With MS2, we obtain for lithium iodide (LiI) (Fm-3m, cubic) (remark: without LO-TO splitting) a top zone-centre optical mode of 130 cm^-1. Measurements on LiI (Fm-3m) find a highest zone-centre phonon of 144 cm⁻¹ (film, far-infrared transmission).